DFT results

crystal & space group & system & observed & functional & remark & result \\
\hline
SrLaPd4As4 & C2/m & - & - & DFT-PBEsol & - & formation energy -0.87 eV/atom \\
ZrSe2 & P42/nmc & - & - & DFT-r2SCAN & - & volume 24.1 Å³/atom \\
BiSbS$_2$I$_2$ & Pmn2$_1$ & - & - & PBE+D3(BJ) & - & lowest optical phonon at the zone centre (negative if imaginary) 28.34 cm⁻¹; mean electronic relative permittivity 10.65; long-wavelength refractive index (mean over directions) 3.263 \\
Na$_2$NiO$_2$ & Immm & +3% axial strain in the [100] direction & unstrained Na2NiO2 (Cmc21): volume 11.84 Å³/atom (diffraction) & DFT-PBEsol & - & volume 12.4 Å³/atom \\
Zr$_2$TiMoSe$_8$ & P2/m & - & - & rev-vdW-DF2 & - & volume 22.7 Å³/atom \\
Mo$_3$SnS$_5$Se$_3$ & P3m1 & -2% axial strain in the [11$\bar{2}$0] direction & - & PBE+D3(BJ) & - & energy relative to the unstrained cell 4.524 meV/atom; uniaxial stress, positive in tension -3.724 GPa \\
HfTiSe$_2$Te$_2$ & - & two-dimensional (2D) nanosheet & - & DFT-r2SCAN & doubtful & work function 4.89 eV \\
GaAlPSb & R3m & under biaxial strain of +3% in the (10$\bar{1}$0) plane & - & DFT-HSE06 & doubtful: the step to a band edge, which was taken from another method's bands, may not hold here & calculated smallest direct gap 0.691 eV \\
rutile TiO$_2$ & P4$_2$/mnm & under biaxial strain of +2.25% in the (001) plane & - & DFT (LDA) & - & energy relative to the unstrained cell 11.89 meV/atom; mean in-plane stress, positive in tension 8.389 GPa \\
ZnCdSeTe & P3m1 & (11$\bar{2}$0) biaxial strain, ε$_∥$ = +2%, ε$_⊥$ = 0 & - & DFT-PBEsol & doubtful & energy relative to the unstrained cell 7.200 meV/atom \\
MgZnO2 & Cm & -1.5% biaxial strain in the (001) plane & - & DFT-PBEsol & - & hole mass (harmonic mean over directions) 0.863 m_e; energy relative to the unstrained cell 3.217 meV/atom; mean in-plane stress, positive in tension -2.776 GPa \\
ReMoO$_6$ & P2$_1$/m & - & - & DFT-PBE & - & shortest distance from Re to its first shell of neighbours 1.805 Å; longest distance from Re to its first shell of neighbours 2.018 Å \\